Experimentally, MnNi (P4/mmm) at ambient pressure has a volume of 11.89 Å³/atom (diffraction). At the MEAM (force field) level, CuAu-I-type MnNi (under 3 GPa) shows a volume of 11.5 Å3/atom.

According to DFT (PBE), HfMoN2 (P-6m2) has a volume of 10.9 Å3/atom.

As measured, Sb (Fm-3m) has a volume of 24.49 Å³/atom (diffraction). At the DFT-LDA level, fcc Sb (Fm-3m) shows a volume of 25.6 Å3/atom.

In experiments on BiI (C2/m), the volume is 39.78 Å³/atom (diffraction). At the PBE+D3(BJ) level, beta-BiI (C2/m) shows a volume of 39.6 Å3/atom.

According to DFT (r2SCAN), perovskite CaPdH3 (Pm-3m) has a volume of 10.2 Å3/atom.

According to DFT (PBE), Pb4SiGe3 (Pm) has a volume of 32.4 Å3/atom.

As measured, unstrained Ba2In2O5 (Ima2) has a volume of 16.97 Å³/atom (diffraction). According to DFT (PBEsol), brownmillerite Ba2In2O5 (+1% [100] uniaxial strain) has a volume of 16.8 Å3/atom.

In the lab, NaAlSi (P4/nmm) shows a volume of 21.03 Å³/atom (diffraction). At the vdW-DF-cx level, NaAlSi (P4/nmm) shows a volume of 20.9 Å3/atom.

According to DFT (r2SCAN), GeSiO4 (Fmmm) has a volume of 19.3 Å3/atom.

According to PBEsol+D3(BJ), K2LiBiCl6 (P4/mmm) has a volume of 28.8 Å3/atom.

At the DFT (PBEsol) level, Hg2STe (P3m1) (+2% [0001] uniaxial strain) shows a volume of 30.1 Å3/atom.

When CeRu2Si2 (I4/mmm) is measured, the volume is 17.15 Å³/atom (diffraction). According to SevenNet-0 (machine-learned potential), CeRu2Si2 (I4/mmm) has a volume of 17.2 Å3/atom.